Computed values

orthorhombic LiSnB6 [Cmce] was studied in Meep, on r2SCAN+rVV10 with the gap of HSE06, where its flat-lens zone efficiency η under 633 nm illumination equals 80 %. Within r2SCAN with the gap of HSE06, with independent particles, tetragonal Lu3Mg2GaTi2O12 [I41/acd] is found to have a largest principal refractive index in the long-wavelength limit of 1.96 and a single-oscillator energy E0 of 10.2 eV. wulfenite (PbMoO4) [I41/a] (temperature: 900, bands: hse06, carriers: electrons, doping: 19) was studied in perturbation theory (r2SCAN), where its high-frequency dielectric constant ε∞ used in the AMSET calculation equals 4.9. cubic LiHfRhSn [F-43m] was studied in r2SCAN+rVV10, where its G-modulus equals 77 GPa and its modulus of elasticity equals 197 GPa. The (10-14) face of hexagonal ScTi2B4C [P63/mmc] was studied in r2SCAN meta-GGA, where its specific surface energy equals 3.00 J/m^2. In experiments on NaAsS2 (P21/c), the band gap is 2.23 eV. NaAsS2 [Cc] was studied in DD-RSH-CAM with spin-orbit coupling, where its theoretical band gap Eg equals 2.76 eV. orthorhombic KNaLiP7 [Pbca] (temperature: 300) was studied in Boltzmann equation in PET-MAD, on a structure that the potential relaxed and DFT didn't, where its coherence fraction κC/κL at 300 K (MLIP, BTE) equals 50.00 %, its 4ph share of the total scattering rate of heat-carrying phonons at 300 K (phonon BTE with an ML potential) equals 18.0 %, its thermal-conductivity-weighted median phonon mean free path at 300 K from the BTE with a machine-learning interatomic potential equals 6.1 nm, its lattice thermal conductivity κa at 300 K (Boltzmann transport, ML potential) equals 0.39 W/mK, its κL along b at 300 K (BTE, MLIP) equals 0.44 W/mK and its lattice thermal conductivity along the c axis at 300 K (BTE, MLIP) equals 0.18 W/mK. The (110) face of cubic ZnBe26O27 [F-43m] was studied in r2SCAN meta-GGA, where its specific surface energy equals 1.53 J/m^2.